How well do first-principles methods describe perovskite SmNiO3 (Pnma)?

Bulk modulus
- calculated, DFT-PBE: 169 GPa
- calculated, r²SCAN+U: 179 GPa
- measured: 167 GPa (powder, synchrotron XRD in a diamond anvil cell)

Volume
- calculated, DFT-r2SCAN: 10.83 Å³/atom
- calculated, PBE+U: 11.36 Å³/atom
- calculated, r²SCAN+U: 10.95 Å³/atom
- calculated, DFT-PBE: 11.16 Å³/atom
- measured: 10.96 Å³/atom (diffraction)
- measured: 10.96 Å³/atom (diffraction)